- CdGeO4Zn2 in P2/m: MACE-MPA-0 (machine-learned potential) bulk elastic modulus 141 GPa
- AgCu3 in Pm-3m, cell parameters taken from Pt3Ag: PBEsol calculated band-gap energy 0.00 eV
- HfMgPtZn in P4_2/mmc, biaxially strained by +3.6% in the (001) plane: PBEsol (remark: doubtful) elastic strain energy 12.64 meV/atom
- Al2Mn7O6 in C2/m: r2SCAN volumetric mass density 4.835 g/cm3, mean nearest-neighbour distance 2.062 angstrom, a-axis length 17.69 angstrom, b lattice parameter 2.915 angstrom, unit cell dimension c 7.430 angstrom, cell angle beta (conventional cell) 106.6 deg
- C6H3Cl3 in C2/c, -0.8% biaxial strain in the (001) plane: HSE06+D3 calculated band-gap energy 4.85 eV
- BiCl4Te2 in P-1: r2SCAN+D3(BJ) E_f -0.81 eV atom⁻¹
- Au7Pt2 in P-31m: SevenNet-l3i5 (machine-learned potential) E_f 0.02 eV atom⁻¹
- Au2CuP in P4/mmm: PET-MAD-S 1.6 (machine-learned potential) bulk elastic modulus 138 GPa
- ZrMn6GaSi5 in P-6m2: PBEsol calculated band-gap energy 0.00 eV
- PdSc2Zn in Fm-3m: PET-OMat-S (machine-learned potential) (remark: without LO-TO splitting) highest Γ-point phonon frequency 215 cm^-1
- beryllium oxide (BeO) in P4_2/mnm, biaxially strained by +0.5% in the (001) plane: PBEsol volume 7.2 Å^3/atom [experiment: unstrained BeO (P42/mnm): volume = 6.97 Å³/atom (diffraction)]
- Cd2Hg4S3Se3 in Cm, -0.8% biaxial strain in the (100) plane: PBEsol elastic strain energy 0.510 meV/atom, avg. in-plane stress (+ = tension) -0.346 GPa
- MgBe3S3Se in Pmm2: PET-OMat-S (machine-learned potential) frequency of the lowest Γ-point optical mode (negative values denote imaginary frequencies) 101.9 cm^-1
- Ag2SbGaSe4 in C2: HSE06 calculated band-gap energy 1.39 eV
- SSeTi in I2_12_12_1, -1% [010] uniaxial strain: PBEsol distance from Ti to its farthest first-shell neighbor 2.386 angstrom, avg. transverse strain εT 0.163 %
- O8SnSr4W in P4/mmm: LDA electronic DOS in a window of about ±0.4 eV centered on the Fermi energy 0.200 states/eV per atom